Computed values

crystal, space group, case, experimental value, theory, remark, result
CaSn₂ZnO₄, "P4mm, No. 99", under 2 GPa pressure, -, r²SCAN+D3(BJ), -, volume per atom 14.3 A^3/atom
Ba2ScNbO6, P4/mmm, -3% biaxial strain in the (001) plane, -, DFT (PBEsol), doubtful, electron effective mass m* 0.41 m₀
Sc₂GaAl₂Sb₅, "Imm2, No. 44", -, -, DFT-LDA, -, formation energy per atom -0.26 eV/atom
wurtzite InN, -, shear strain of +2.25% between the [112̄0] and [0001] directions, "InN (F-43m): highest zone-centre phonon = 457 cm⁻¹ (film, Raman scattering)", DFT (PBE), without LO-TO splitting, highest Γ-point phonon frequency 539 1/cm
ScGe₂SbTe₅, "P3m1, No. 156", "+1% (0001) biaxial strain, out-of-plane dimension fixed", -, rev-vdW-DF2, -, avg. NN distance rNN 2.946 Å; shortest Sc–neighbor distance in the first coordination shell 2.897 Å; maximum first-shell Sc–neighbour separation r_max 3.034 Å
ordered CdTe₀.₂₅Se₀.₂₅S₀.₅, "Cm, No. 8", -, -, DFT (PBEsol), -, computed VBM–CBM gap 0.37 eV
VFeIrGe, F-43m, -, -, SevenNet-l3i5 (machine-learned potential), not the ground state, volume per atom 13.2 A^3/atom
beta-Si3N4, P63/m, -, "volume = 10.39 Å³/atom (200 K, diffraction)", DFT (PBEsol), -, volume per atom 10.4 A^3/atom
Si₂GeO₆, "C222, No. 21", -, -, DFT (PBEsol), -, electron effective mass m* 0.53 m₀
Mn₂SbCl, "P3m1, No. 156", -, -, AM05, doubtful: the cell's symmetry or starting geometry may have kept it from a lower structure, net magnetic moment μ 2.38 μB per atom
Mg₂HgIn₂Bi, "Pm, No. 6", -, -, DFT (PBE), -, density of electronic states g(E) within roughly 0.4 eV on either side of the Fermi level 0.404 states/eV per atom
Nb₂CSn MAX phase, "P6₃/mmc, No. 194", -, -, r2SCAN meta-GGA, -, formation energy per atom -0.52 eV/atom
NiAl₂, "P3̄m1, No. 164", -, -, revPBE, -, volume per atom 14.1 A^3/atom
AgBeN, "P2₁/c, No. 14", -, -, PBE+D4, -, electron effective mass m* 0.42 m₀
Mg2Pd3O8, P63mc, -, -, DFT (PBEsol), -, electron effective mass m* 1.35 m₀
ordered CuCd₀.₅Zn₀.₅O₂, "Pm, No. 6", -, -, AM05, -, formation energy per atom -0.73 eV/atom
Na₃OCl, "Pm3̄m, No. 221", (001)-plane biaxial strain: +1%, -, r2SCAN meta-GGA, -, strain energy per atom 0.982 meV atom⁻¹; average in-plane stress (σxx + σyy)/2 (tensile > 0) 0.865 GPa
Li₄AgF₅, "C2/m, No. 12", -, -, DFT (PBE), -, formation energy per atom -2.63 eV/atom
Ca3AsSb, Pmm2, -, -, PET-OMAD-S (machine-learned potential), -, "Hill shear modulus 11.26 GPa; Young's modulus E in the Hill approximation 30.01 GPa; νH 0.333; speed of sound (longitudinal, polycrystalline) 3.874 km s⁻¹; polycrystalline transverse sound velocity 1.939 km s⁻¹; θD from the mean sound velocity 197.7 K"
ordered InGa₀.₅Al₀.₅Se₃, "P6̄m2, No. 187", -, -, DFT (PBEsol), -, volume per atom 24.3 A^3/atom
Y₃ScO₆, "R3, No. 146", (101̄0)-plane biaxial strain: +1%, -, DFT (PBEsol), -, volume per atom 13.7 A^3/atom
InGa3N4, Amm2, -1.5% biaxial strain in the (010) plane, "InGa3N4 (alloy, P63mc): band gap = 2.55 eV (film, 105 nm, 295 K, optical transmission)", HSE06@PBE, -, computed VBM–CBM gap 1.79 eV
PdCd₃, "Pm3̄m, No. 221", -, -, PW91, -, density of electronic states g(E) within roughly 0.2 eV on either side of the Fermi level 0.321 states/eV per atom; mean Fermi speed 11.96 10⁵ m/s
In6GaAlN8, P3m1, +1.5% biaxial strain in the (0001) plane, -, MACE-MPA-0 (machine-learned potential), -, strain energy per atom 5.152 meV atom⁻¹; average in-plane stress (σxx + σyy)/2 (tensile > 0) 3.645 GPa